Computed values

We ran r²SCAN+rVV10 on CsTe₄Se₂ (space group P1) and found that its cell volume per atom is 38 A^3/atom.

When intermetallic Y₂CuSn₂ (space group C2/m) is calculated with r2SCAN meta-GGA, the cell volume per atom is 24 A^3/atom.

We ran r2SCAN meta-GGA on VRu (space group Pmma) and found that its cell volume per atom is 13 A^3/atom. When VRu (Pm-3m) is measured, the volume is 13.50 Å³/atom (diffraction).

We ran r2SCAN meta-GGA on the lithium rhodium iridium oxide Li₃Rh₂IrO₆ (space group C2/m) and found that its cell volume per atom is 10 A^3/atom.

We ran r²SCAN+rVV10 on C14H20O3S (space group C2) and found that its cell volume per atom is 9 A^3/atom.

When Na3Ag4F8 (space group C2/m) is calculated with r2SCAN meta-GGA, the cell volume per atom is 14 A^3/atom.

When intermetallic La₄MgNi₂ (space group Cc) is calculated with r2SCAN meta-GGA, the cell volume per atom is 28 A^3/atom.

When the cesium iron tin bromide Cs₂FeSnBr₆ (space group Immm) is calculated with r²SCAN+U+rVV10, the cell volume per atom is 34 A^3/atom.

We ran r2SCAN meta-GGA on intermetallic WCo₃ (space group Pmmn) and found that its cell volume per atom is 12 A^3/atom. Experiment gives WCo3 (P63/mmc) a volume of 11.69 Å³/atom (diffraction).

When the nickel beryllium boride Ni₆Be₅B (space group Cmmm) is calculated with r2SCAN meta-GGA, the cell volume per atom is 8 A^3/atom.

When CoPt2 (space group Cm) is calculated with r2SCAN meta-GGA, the cell volume per atom is 14 A^3/atom.

When intermetallic Ba₄LaMg₅ (space group P4/mmm) is calculated with r2SCAN meta-GGA, the cell volume per atom is 40 A^3/atom.

We ran r2SCAN meta-GGA on Rb₂Sb₄O₁₁ (space group C2/m) and found that its cell volume per atom is 16 A^3/atom. As measured, it has a volume of 15.59 Å³/atom (120 K, diffraction).

When CsPuP₂S₇ (space group P2₁/c) is calculated with r²SCAN+rVV10, the cell volume per atom is 26 A^3/atom. In the lab, CsPuP2S7 (P21/c) shows a volume of 26.00 Å³/atom (diffraction).

When intermetallic YGaAl₂ (space group P4/mmm) is calculated with r2SCAN meta-GGA, the cell volume per atom is 19 A^3/atom.

When Ba2CaBiO5 (space group Cmc21) is calculated with r2SCAN meta-GGA, the cell volume per atom is 17 A^3/atom.